Crystal & Symmetry & Case & Theory & Computed band gap [eV] & lab value \\
\hline
AlGaSrO₄ & P2₁ & start: r²SCAN & GW (G₀W₀@r²SCAN) & 6.6 & - \\
Tl₂Ge₂Te₃ & R3̄m & - & HSE06 hybrid DFT & 0.0 & - \\
inverse Heusler CoFe₂Si & F4̄3m & - & r2SCAN meta-GGA & 0.0 & - \\
Ba2MoO3F4 & Cc & - & GW (G₀W₀@r²SCAN) & 5.6 & - \\
Pb₂B₂O₅ & P1̄ & - & HSE06 hybrid DFT & 3.9 & - \\
SnNaP & P3m1 & - & HSE06 hybrid DFT & 1.1 & SnNaP (P63mc): band gap 0.95 eV (powder, diffuse reflectance) \\
SeS₂ & R3̄m & - & HSE06 hybrid DFT & 1.1 & - \\
Th2N2S & P-3m1 & - & r2SCAN meta-GGA & 1.7 & - \\
La2AgSeBr5 & Pm & - & r2SCAN meta-GGA & 2.8 & - \\
chalcopyrite AlAgS₂ & I4̄2d & - & HSE06 hybrid DFT & 3.2 & band gap 3.13 eV (single crystal, room-temperature gap) \\
PaBiO₄ & I4₁/amd & - & HSE06 hybrid DFT & 3.5 & - \\
Co₂NpPa & P222₁ & - & r2SCAN meta-GGA & 0.0 & - \\
KSbB₂O₆ & R3̄ & - & HSE06 hybrid DFT & 5.5 & - \\
LuI₂Br & C2/m & - & an optimally tuned hybrid with spin-orbit coupling & 5.0 & - \\
KOCN & Pbcm & - & HSE06 hybrid DFT & 6.3 & - \\
ThTe & P6₃/mmc & - & r2SCAN meta-GGA & 0.0 & - \\
La4N2S3 & Pnnm & - & r²SCAN+rVV10 & 1.4 & - \\
TlCuMnS2 & I-4m2 & - & HSE06 hybrid DFT & 2.1 & - \\
ThSbAs & P4/nmm & - & r²SCAN+rVV10 & 0.0 & - \\
Cs2AgBiCl6 double perovskite & Fm-3m & - & DD-RSH-CAM with spin-orbit coupling & 3.5 & band gap 2.77 eV (cubic double perovskite, powder, optical absorption) \\
CsS₂O₄ & P2₁/c & - & HSE06 hybrid DFT & 3.8 & - \\
SiOHF₃ & Pc & - & HSE06 hybrid DFT & 9.6 & - \\
lambda-Ta2O5 & Pbam & - & HSE06 hybrid DFT & 3.8 & Ta2O5 (Amm2): band gap 4.0 eV (powder, diffuse reflectance) \\
Li2HgOBr2 & Cmc21 & - & r²SCAN+rVV10 & 2.9 & - \\
Ir₂SrS₄ & C2/m & - & r2SCAN meta-GGA & 1.4 & - \\
AgTlRb₂F₆ & Fm3̄m & - & HSE06 hybrid DFT & 2.5 & - \\
AuAgO₂ & P2₁/c & - & DD-r²SCANH with spin-orbit coupling & 1.9 & - \\
Hg₃S₃O₄ & Cm & - & HSE06 hybrid DFT & 3.6 & - \\
RaAl2F8 & I-42m & - & HSE06 hybrid DFT & 9.2 & - \\
Tc2RuC & P63/mmc & - & r2SCAN meta-GGA & 0.0 & - \\
cubic vacancy-ordered double perovskite SnRb₂I₆ & - & - & HSE06 hybrid DFT & 0.7 & - \\
Ti5Si3N & P63/mcm & - & r2SCAN meta-GGA & 0.0 & - \\